Computed values

When cubic CsO4Cl [F-43m] (+3.6% (111) biaxial strain, out-of-plane dimension fixed) is calculated with GGA-PBE (remark: without LO-TO splitting), the highest zone-center phonon frequency is 1015 cm⁻¹.
When AgCuS [Cmcm] ((001) in-plane biaxial strain of -1.5%) is calculated with GGA-PBEsol (remark: doubtful: it relaxed to a cell whose proportions differ from the given one's by over 8%; without LO-TO splitting), the highest zone-center phonon frequency is 350 cm⁻¹.
We ran GFN1-xTB (tight binding) on Ga2Al2BP5 [R3m] (remark: without LO-TO splitting) and found that its highest zone-center phonon frequency is 649 cm⁻¹.
When BiSbTe2 [P3m1] (-2.4% biaxial strain in the (0001) plane) is calculated with PBE+D3(BJ) (remark: without LO-TO splitting), the highest zone-center phonon frequency is 167 cm⁻¹.
We ran GGA-PBEsol on TiAl [P-6m2] ((11-20) in-plane biaxial strain of -0.8%) (remark: without LO-TO splitting) and found that its highest zone-center phonon frequency is 351 cm⁻¹.
When ordered HgTe0.5S0.5 [P-4m2] (same cell size and shape as Cd2TeS) is calculated with GGA-PBE (remark: without LO-TO splitting), the highest zone-center phonon frequency is 204 cm⁻¹.
We ran PET-OMat-S (machine-learned potential) on ZnFeO2 [P4/mmm] (remark: without LO-TO splitting) and found that its highest zone-center phonon frequency is 648 cm⁻¹.
We ran MACE-MPA-0 (machine-learned potential) on ScLuAl2O6 [P-3m1] (remark: without LO-TO splitting) and found that its highest zone-center phonon frequency is 775 cm⁻¹.
We ran SCAN on β-LiAl [Fd-3m] (remark: doubtful; without LO-TO splitting) and found that its highest zone-center phonon frequency is 305 cm⁻¹.
When HgMg2SeTe2 [P3m1] (+2.4% biaxial strain in the (0001) plane) is calculated with PBE+D3(BJ) (remark: without LO-TO splitting), the highest zone-center phonon frequency is 289 cm⁻¹.
When CrTaC2 [P4/mmm] is calculated with revPBE (remark: without LO-TO splitting), the highest zone-center phonon frequency is 627 cm⁻¹.
When a two-dimensional structure of ordered In0.5Ga0.5Se (in-plane strain: +2.25%, biaxial) is calculated with MACE-MPA-0 (machine-learned potential) (remark: without LO-TO splitting), the highest zone-center phonon frequency is 240 cm⁻¹.
We ran PET-OMat-S (machine-learned potential) on TiHf2CN2 [P-3m1] (remark: without LO-TO splitting) and found that its highest zone-center phonon frequency is 619 cm⁻¹.
When Si9Ge3N16 [P1] (-1% biaxial strain in the (100) plane) is calculated with GGA-PBE (remark: without LO-TO splitting), the highest zone-center phonon frequency is 1009 cm⁻¹.
In the lab, Sb2Te3 (rhombohedral, R-3m) at ambient pressure shows a highest zone-centre phonon of 165 cm⁻¹ (Raman spectroscopy). When Sb2Te3 [R-3m] (under 2 GPa) is calculated with PBE+D3 (remark: without LO-TO splitting), the highest zone-center phonon frequency is 165 cm⁻¹.
We ran EAM (force field) on ordered W0.8Mo0.2 [R-3m] (+2% (0001) biaxial strain, out-of-plane dimension fixed) (remark: without LO-TO splitting) and found that its highest zone-center phonon frequency is 240 cm⁻¹.